[PBEsol] CdBe2HgTe4 (I-42m) (remark: doubtful): static dielectric constant κ = 12.8
[PBEsol] SrThCl₆ (R3̄): static dielectric constant κ = 7.6
[PBEsol] ordered BaHf₀.₅Zr₀.₅O₃ (Fm3̄m): static dielectric constant κ = 52.2
[PBEsol] ordered Sr₀.₅Ca₁.₅AuO₂Cl (Pm): static dielectric constant κ = 9.2
[PBEsol] Y2TaNbN4O2 (Pm): static dielectric constant κ = 27.4
[PBEsol] Ba₃Sr₃BiSb₂Cl₃ (Cm) (remark: doubtful): static dielectric constant κ = 18.9
[PBEsol] Mg₃BePo₄ (P4̄3m) (remark: doubtful): static dielectric constant κ = 10.3
[PBEsol] LaYScAlO₆ (R3): static dielectric constant κ = 22.0
[PBEsol] NaTaO₃ (R3c): static dielectric constant κ = 135.3; vs measured: NaTaO3 (Pnma): static permittivity 113.8 (polycrystal, microwave measurement at 3.52 GHz)
[PBEsol] ordered ZnSiP₀.₅Sb₁.₅ (C2) (remark: doubtful): static dielectric constant κ = 17.4
[PBEsol] half-Heusler TiNiGe: static dielectric constant κ = 27.8
[PBEsol] Ga₃Al₃SbP₂As₃ (Cm) (remark: doubtful): static dielectric constant κ = 13.4
[PBEsol] Rb₃LuSc₂Po₆ (C2/m) (remark: doubtful: it relaxed to a cell whose proportions differ from the given one's by over 8%): static dielectric constant κ = 17.7
[PBEsol] SrO₃ (Aea2): static dielectric constant κ = 10.1
[PBEsol] Y3ScAl4O12 (Pm): static dielectric constant κ = 18.1
[PBEsol] Mg2PbSiP4 (I-4) (remark: doubtful): static dielectric constant κ = 14.4
[r2SCAN] ordered RbTe₀.₅Se₀.₅S₂ (P1): static dielectric constant κ = 22.4
[PBEsol] FrAgSnCl₂F₄ (C2): static dielectric constant κ = 5.5
[PBEsol] Zn6GeO8 (Fm-3m) (remark: doubtful): static dielectric constant κ = 17.6
[PBEsol] MgAg₂I₄ (I4̄2m): static dielectric constant κ = 6.1
[PBEsol] K₄LiCuAsSb (Cm) (remark: doubtful): static dielectric constant κ = 12.5
[PBEsol] ScNbO4 (I41/a): static dielectric constant κ = 39.0
[PBEsol] SrZnOTe (P63mc): static dielectric constant κ = 11.7
[PBEsol] Na₂LiRhH₆ (Fm3̄m): static dielectric constant κ = 10.8